When Al₃B₅N₈ (Cm) (-2% uniaxial strain along [100]) is calculated with DFT-PBEsol, the calculated Eg is 2.99 eV.

When Ge₂Bi₂Te₅ (Cm) (-3% uniaxial strain along [010]) is calculated with WC, the calculated Eg is 0.37 eV.

We ran DFT-HSE06 on Sr₂SbNbO₆ (Pmm2) and found that its calculated Eg is 1.18 eV.

When W₂MoO₉ (Cmmm) (+2% biaxial strain in the (010) plane) is calculated with HSE06@PBE, the calculated Eg is 1.80 eV.

When InGa₂P₂As (Imm2) (-2.4% uniaxial strain along [100]) is calculated with DFT-PBE, the calculated Eg is 0.69 eV.

When PbZrO₂Se (P4mm) is calculated with DFT-PBE, the calculated Eg is 2.22 eV.

When alpha-GaPO₄ (+3.6% biaxial strain in the (0001) plane, other dimensions held) is calculated with HSE06@PBE, the calculated Eg is 6.63 eV. Experiment gives unstrained GaPO4 (P3121) a band gap of 7.1 eV.

When trigonal Se (P3221) (-3.6% biaxial strain in the (10-10) plane) is calculated with HSE06@PBE, the calculated Eg is 0.93 eV. As measured, unstrained Se (hexagonal, P3121) has a band gap of 1.74 eV (300 K, direct).

We ran DFT-PBEsol on a freestanding sheet of Mn₂VSbTe₅ (+3% biaxial strain in its plane) and found that its calculated Eg is 0.00 eV.

We ran r2SCAN+D3(BJ) on Ag3AuCl4 (P-43m) and found that its calculated Eg is 1.02 eV.

When In₄SeS₃ (Pm) is calculated with DFT-PBE, the calculated Eg is 0.73 eV.

When MgSiAs2O8 (Amm2) (on the lattice of MgSiP2O8) is calculated with HSE06@PBE, the calculated Eg is 4.56 eV.